Computed values

Crystal & Symmetry & System & expt. & Theory & Remark & Result \\
\hline
Si4 Ti3 Zr1 & Pm & (001) in-plane biaxial strain of +1.5% & - & DFT-LDA & - & density of electronic states g(E) within roughly 0.2 eV on either side of the Fermi level 0.311 states/eV per atom \\
rock salt RbF & - & (110) in-plane biaxial strain of -1% & unstrained RbF (Fm-3m): highest zone-centre phonon = 156 cm⁻¹ (far-infrared reflection) & RPBE+D3 & without LO-TO splitting & highest-frequency Γ mode without LO–TO splitting 147 1/cm \\
LuLaSn6 & P4/mmm & - & - & PBE+D3 & - & formation energy from the elements -0.44 eV/atom \\
Br4 Co1 Cr3 S4 & - & atomically thin sheet, uniaxial Δa/a0 = +1.2%, with a the shortest lattice vector & - & DFT (PBEsol) & - & largest local magnetic moment (spin contribution) 2.660 μ_B; energy relative to the unstrained structure 1.201 meV per atom; uniaxial stress (tension positive) 1.315 N/m \\